First-principles data

According to DFT (PBEsol), Ta3B2 [P4/mbm] (-4.5% biaxial strain in the (110) plane) has a volume of 12 Å^3/atom.

According to DFT (PBEsol), Y3Co3Sn [Cmcm] has a volume of 19 Å^3/atom.

According to r²SCAN+rVV10+SOC, ZrP12 [Fm-3m] has a volume of 19 Å^3/atom.

According to PET-OMat-S+D3(BJ) (machine-learned potential), YCr2AlO6 [R3] (R3 order with 62% unlike pairs) (remark: not the ground state) has a volume of 11 Å^3/atom.

At the PBEsol+D3(BJ) level, montroydite (mercuric oxide) [#62] (+1.5% strain applied along the [100] axis) (remark: doubtful: it relaxed to a cell whose proportions differ from the given one's by over 8%) shows a volume of 14 Å^3/atom. In experiments on unstrained HgO (Pnma), the volume is 16.07 Å³/atom (diffraction).

According to PET-MAD-S 1.6+D3(BJ) (machine-learned potential), β-InSe [P63/mmc] (+2% uniaxial strain along [0001]) has a volume of 30 Å^3/atom.

At the MACE-MPA-0 (machine-learned potential) level, Ta3Ir4Co [P4/mmm] shows a volume of 15 Å^3/atom.

According to LAK, tetragonal Mg2Sn2STe3 [#99] has a volume of 30 Å^3/atom.

According to rVV10, monoclinic C2H6Zn [#14] (external pressure of 2 GPa) has a volume of 8 Å^3/atom.

At the MACE-MPA-0 (machine-learned potential) level, trigonal Ba3CaSn2O8 [#164] shows a volume of 18 Å^3/atom.

According to HSE06 hybrid DFT, perovskite potassium tantalate ((110) biaxial strain, ε = -0.5%) has a volume of 13 Å^3/atom. Experimentally, unstrained KTaO3 (Pm-3m) has a volume of 12.69 Å³/atom (298 K, diffraction).

At the HSE06 hybrid DFT level, cubic Ca3ZnO [#221] shows a volume of 23 Å^3/atom.

According to MACE-MPA-0 (machine-learned potential), ZrTa3C4 [C2/m] has a volume of 12 Å^3/atom.

According to r2SCAN meta-GGA, orthorhombic PtAu2Ag4 [#65] has a volume of 17 Å^3/atom.

At the BEEF-vdW level, trigonal HgCd5S4Te2 [#156] shows a volume of 30 Å^3/atom.

At the DFT (PBEsol) level, tetragonal HfTiCoSi2 [#119] shows a volume of 16 Å^3/atom.

According to DFT (PBEsol), tetragonal Zr8Cr [#139] has a volume of 21 Å^3/atom.

According to DFT (PBEsol), orthorhombic TiCu3Al8 [#21] (external pressure of 12 GPa) has a volume of 14 Å^3/atom.

According to r2SCAN meta-GGA, ZnSe [P63mc] (-2.4% uniaxial strain along [11-20]) has a volume of 23 Å^3/atom. Experiment gives unstrained ZnSe (F-43m) a volume of 22.76 Å³/atom (diffraction).

At the DFT (PBEsol) level, Cs2NaFeClF5 [I4mm] shows a volume of 19 Å^3/atom.

According to PET-OMat-S (machine-learned potential), trigonal Mg3Hg2Zn3S8 [#156] has a volume of 23 Å^3/atom.

At the r2SCAN meta-GGA level, RhPdIn2 [P4/mmm] (P4/mmm order with 67% unlike pairs) shows a volume of 17 Å^3/atom.

At the r²SCAN-L level, rhombohedral Lu2CS [#166] shows a volume of 17 Å^3/atom.

At the DFT (PBEsol) level, orthorhombic MgMn2Hg2Te5 [#44] shows a volume of 32 Å^3/atom.

According to PBEsol+D3(BJ)+SOC, monoclinic Na5NpO6 [#12] ((100) biaxial strain, ε = +0.75%) has a volume of 12 Å^3/atom. In experiments on unstrained Na5NpO6 (C2/m), the volume is 13.07 Å³/atom (298 K, diffraction).

According to DFT (PBEsol), hexagonal Ca2AgAuAs2 [#187] has a volume of 22 Å^3/atom.

According to PET-OMat-S (machine-learned potential), orthorhombic Ba2Bi2O5 [#46] ((001) biaxial strain, ε = -1.5%) has a volume of 20 Å^3/atom.

At the SevenNet-l3i5 (machine-learned potential) level, monoclinic Pd7Al3 [#12] ((010) biaxial strain, ε = -2.4%) shows a volume of 15 Å^3/atom.

According to r2SCAN meta-GGA, rhombohedral Ti2PbN [#166] has a volume of 15 Å^3/atom.

At the DFT (PBEsol) level, L21 Ni2CuSn (+2% strain applied along the [110] axis) shows a volume of 13 Å^3/atom. Measurements on unstrained Ni2CuSn (Fm-3m) find a volume of 13.05 Å³/atom (diffraction).

According to r2SCAN meta-GGA, trigonal Y2Ag4In3 [#164] has a volume of 22 Å^3/atom.

At the r2SCAN meta-GGA level, RuAg6Pd2 [Immm] shows a volume of 17 Å^3/atom.